Simulation summary

## InGaNSb in P3m1
PBE results
B0: 63 GPa

## ordered HgS0.5Te0.5 in No. 115
PBEsol results
B0: 49 GPa

## RbGaSiO4 in No. 173
MACE-MPA-0 (machine-learned potential) results
B0: 61 GPa

## fluorite-type NiSi2
LDA results
B0: 167 GPa

## zinc-blende TiC in No. 216
PBEsol results
B0: 174 GPa
observed: TiC (cubic, Fm-3m): bulk modulus 242 GPa (polycrystal, 293 K)

## SnGeSiN4 in I212121
PET-OMAD-S (machine-learned potential) results
B0: 173 GPa

## BSb in No. 194, under 3 GPa
rev-vdW-DF2 results
B0: 69 GPa

## cubic perovskite SrCrO3 in No. 221
PET-OMat-S (machine-learned potential) results
B0: 153 GPa
observed: bulk modulus 178 GPa (perovskite, 298 K, high-pressure x-ray diffraction)

## Fe2Co3Pt in No. 65
EAM (force field) results
B0: 226 GPa

## Pt3Ni5Si8 in No. 8
PET-OMat-S (machine-learned potential) results
B0: 169 GPa

## Zr5NbC3N3 in No. 156
MACE-MPA-0 (machine-learned potential) results
B0: 259 GPa

## ordered Sc0.25Al0.75N in No. 221
PBE results
B0: 229 GPa

## Li in Im-3m
PET-OMat-S (machine-learned potential) results
B0: 13 GPa
observed: bulk modulus 13.3 GPa (single crystal, from single-crystal elastic constants)

## Ta3VW2N6 in No. 25
PET-OMAD-S (machine-learned potential) results
B0: 335 GPa

## 3R-NbS2 in R3m
LDA results
B0: 62 GPa
observed: bulk modulus 57 GPa (3-layer polytype, powder X-ray diffraction in a diamond anvil cell to 14 GPa)

## rock-salt TaC in Fm-3m
PBE results
B0: 329 GPa
observed: bulk modulus 330 GPa